First-principles data

Formula & Space group & System & Functional & Remark & Result & experiment \\
\hline
Ca$_2$PF (010) surface & Pmmn & film thickness 6.4 Å & TASK & - & theoretical minimum direct energy gap 0.473 eV & - \\
Mg$_{15}$Sb & P$\bar{6}$m2 & - & LDA & - & mean density of states in a window of roughly ±0.4 eV centred on E$_F$ 0.416 states/eV per atom & - \\
6R-tantalum disulphide & - & substitutional Al on the Ta site (AlTa) (site 2 of 2), 1 out of 8 & r2SCAN+D3(BJ) & - & mean density of states in a window of roughly ±0.4 eV centred on E$_F$ 0.350 states/eV per atom & - \\
BaPtZn & P6$_3$/mmc & neutral Ba vacancy (VBa), vs. pure elements, 24 atoms/cell & r2SCAN+SOC & - & formation energy 3.1 eV & - \\
Mg$_3$Gd$_2$Ni$_2$ (110) surface & Cmmm & film thickness 11.4 Å & HISS & - & work function φ 3.4 eV & - \\
BaBi$_2$O$_6$ & P$\bar{3}$1m & - & HSE06 & - & unit-cell edge length a 5.577 Å; c-axis length 5.785 Å; crystallographic density D$_x$ 6.941 g/cm³; ⟨d$_{NN}$⟩ 2.168 Å; shortest interatomic distance 2.098 Å & a = 5.576, c = 5.785 Å (powder, diffraction) \\
Ba2CaMgCd2P2As2 & Cm & - & PET-MAD-S 1.6 (machine-learned potential) & - & bulk modulus B 48 GPa & - \\
LiMnBO3 & P-6 & Pd substituting for Li, 1 in 6 & r2SCAN+rVV10 & not the ground state; doubtful & theoretical largest E$_g$ near the Fermi energy 1.052 eV & - \\
CdZn2Se3 & P21/m & sheet, 2 layers & r2SCAN+D4 & - & E$_{vac}$ − E$_{CBM}$ 4.0 eV & - \\
BaCrO$_4$ (barium chromate(VI)) & I4$_1$/amd & (110) surface, film thickness 8.3 Å & SCAN+rVV10 & doubtful: it includes the strain energy of another functional's geometry & γ$_{surf}$ 0.5 J/m^2 & - \\
Rb$_2$TcCl$_2$I$_4$ & C2/m & - & r2SCAN-L & - & mean density of states in a window of roughly ±0.2 eV centred on E$_F$ 1.436 states/eV per atom & - \\
In$_2$GaAl$_2$As$_5$ (010) surface & Imm2 & film thickness 4.1 Å & r2SCAN & - & γ$_{surf}$ 0.6 J/m^2 & - \\
BaPt2GeBi & P21/m & (100) surface, 19.1 Å film & PBEsol & - & mean density of states in a window of roughly ±0.2 eV centred on E$_F$ 0.498 states/eV per atom & - \\
InBiTe$_2$ & Cm & - & MACE-MPA-0 (machine-learned potential) & - & volume 36 Å^3/atom & - \\
In5Al3N8 & Pm & neutral In vacancy (site 2 of 4), 32-atom cell & r2SCAN+D4 & - & total spin magnetic moment of the cell 3 μB; maximum local spin moment 0.628 μB & - \\
Cu$_4$Zn$_4$Al (110) surface & I4/mmm & film thickness 11.0 Å & r2SCAN & - & ⟨d$_{NN}$⟩ 2.540 Å; slab thickness d between the centres of the outermost atoms 9.406 Å; shortest interatomic distance 2.498 Å & - \\
B$_8$N$_3$P$_4$As & Pmm2 & - & optPBE-vdW & - & formation energy per atom -0.2 eV per atom & - \\
IrIn$_2$O$_6$ (001) surface & Pnnm & film thickness 8.7 Å & HSE06 & doubtful: it includes the strain energy of another functional's geometry & γ$_{surf}$ 1.4 J/m^2 & - \\
PbSnSSe (010) surface & P2$_1$/m & film thickness 8.4 Å & TPSS & doubtful: it includes the strain energy of another functional's geometry & γ$_{surf}$ 0.2 J/m^2 & - \\
Be$_3$Cd$_2$Zn$_2$Se$_7$ & Cm & substitutional As on the Se site (AsSe) (site 2 of 7), 1 out of 21 & LDA & - & theoretical largest E$_g$ near the Fermi energy 1.139 eV; theoretical highest occupied to lowest unoccupied eigenvalue gap 0.000 eV & - \\
Sr$_2$NiH$_5$ & I4mm & - & HSE06 & doubtful: it includes the strain energy of another functional's geometry & formation energy per atom -0.5 eV per atom & - \\
Pb$_2$CdSeTe$_2$ (110) surface & C2/m & film thickness 12.5 Å & HSE06 & - & ionization potential 5.1 eV & - \\
Pt$_3$Pd$_2$Zn$_4$ (10$\bar{1}$1) surface & P$\bar{3}$m1 & film thickness 10.1 Å & PBEsol & - & mean density of states in a window of roughly ±0.2 eV centred on E$_F$ 0.360 states/eV per atom & - \\
Ir$_3$Ni (100) surface & I4/mmm & film thickness 7.5 Å & HSE06 & - & mean density of states in a window of roughly ±0.2 eV centred on E$_F$ 1.129 states/eV per atom & - \\